Computed values

formula	space group	case	method	remark	result	experiment
Si$_{3}$Ge$_{2}$Sn (0 1 0) surface	Imm2, No. 44	H-passivated thin film, t = 4.0 Å	HSE06@PBE	-	CBM depth below vacuum 2.88 eV	-
γ-LiBO$_{2}$ (1 1 0) surface	-	slab thickness = 4.5 Å	HSE06@PBE	-	calculated band gap 6.66 eV	bulk LiBO2 (P21/c): optical gap 7.56 eV (vacuum-UV transmission cutoff)
intermetallic RuPtRh$_{2}$Ni$_{2}$	C2/m, No. 12	-	SevenNet-0 (machine-learned potential)	-	E$_{f}$ 0.04 eV per atom	-
rhombohedral GeSe	R3m, No. 160	-	vdW-DF-C09	doubtful: it includes the strain energy of another functional's geometry	E$_{f}$ -0.31 eV per atom	GeSe (Pnma): formation enthalpy -50.3 kJ/mol, or -0.261 eV/atom (298.15 K, fluorine combustion calorimetry)
Cd3SSe2	P-3m1	neutral Se-on-S antisite, 24-atom cell	DFT-PBE	-	average DOS within approximately ±0.4 eV of the Fermi level 0.140 states/eV per atom	-
CuAu-ordered In$_{0.5}$Ga$_{0.5}$P	P$\bar{4}$m2, No. 115	-	GW (G₀W₀@PBE)	-	calculated band gap 1.61 eV	In0.5Ga0.5P (alloy, F-43m): band gap 1.98 eV
GeCSi$_{10}$	Cm, No. 8	-	DFT-PBE	-	average bond length from Ge to its 4 closest atoms 2.318 Å; average bond length from C to its 4 closest atoms 2.083 Å	-
tantalum oxide Ta$_{2}$O$_{5}$	Pmmn, No. 59	(0 1 0) facet, slab thickness = 19.7 Å	revPBE	doubtful: it includes the strain energy of another functional's geometry	surface energy per unit area 0.51 J/m2	-
Bi4S3Te3	-	P substituting for S (3-fold site) in a sheet, 1 in 6	MACE-MPA-0+D3(BJ) (machine-learned potential)	-	energy of substitution 1.40 eV	-
β-Si$_{3}$N$_{4}$	-	neutral nitrogen monovacancy (V$_{N}$) (site 2 of 2), in the nitrogen-rich limit, using a cell of 28 atoms	DFT-PBE	doubtful: it includes the strain energy of another functional's geometry	energy of formation 5.62 eV	-
intermetallic LiCd (10$\bar{1}$0) surface	R$\bar{3}$m, No. 166	slab thickness = 5.2 Å	DFT-PBEsol	-	surface energy per unit area 0.69 J/m2	-
Lu2VAsS8	I-4m2	-	SevenNet-0 (machine-learned potential)	-	E$_{f}$ -0.91 eV per atom	-
zinc-blende AlP	F-43m	-	DFT-PBE	-	atomic volume 20.9 Å³/atom	-
titanium tin oxide TiSnO$_{4}$	Cmmm, No. 65	vanadium incorporated on the titanium sublattice, on 1 of 4 sublattice sites	DFT-PBEsol	-	net magnetic moment of the simulation cell (spin only) 1 μ_B; largest local spin magnetic moment μ$_{spin}$ 0.872 μ_B	-
intermetallic Fe$_{2}$Ni$_{3}$Zn	P4/mmm, No. 123	platinum incorporated on the nickel sublattice (Pt$_{Ni}$) (site 2 of 4), with 16.7% platinum	DFT-PBEsol	-	unit-cell parameter a 2.583 Å; c lattice constant 20.73 Å; doped-site bond distance d$_{avg}$, averaged over the 12 nearest neighbours 2.638 Å; lattice volume change on a per-atom basis 4.744 %	-
MgZn5O6	P31m	neutral O vacancy (site 2 of 3), 36-atom cell, from the pure elements	DFT-PBE	-	energy of formation 3.74 eV	-